Calculated properties

Formula, Symmetry, Theory, Volume [Å³/atom], measured
Fe2Ge, "P-3m1, trigonal", r2SCAN meta-GGA, 12.3, -
2H-NbSe2, -, r2SCAN+rVV10, 22.6, volume 21.44 Å³/atom (diffraction)
α-MnMoO4, C2/m, r2SCAN+U, 14.4, volume 14.23 Å³/atom (diffraction)
sigma-Ni2O7P2, -, r2SCAN+U+rVV10, 10.3, volume 10.71 Å³/atom (diffraction)
Ga4O7Sr, "C2/c, monoclinic", r2SCAN meta-GGA, 14.2, volume 14.11 Å³/atom (diffraction)
CaMgSi, "Pnma, orthorhombic", r2SCAN+rVV10, 22.6, "volume 22.93 Å³/atom (296 K, diffraction)"
Fe2AlGe, Fm-3m, r2SCAN meta-GGA, 11.7, -
Ca2Cu3Si5, "Ibam, orthorhombic", r2SCAN meta-GGA, 16.1, -
Fe4Pt, I4/m, r2SCAN meta-GGA, 12.6, -
DyNi4Th, "F-43m, cubic", r2SCAN meta-GGA, 15.4, -
orthorhombic perovskite GaGdO3, -, HSE06 hybrid DFT, 11.2, -
CuLi3N2Sr, "Imma, orthorhombic", r2SCAN meta-GGA, 13.7, -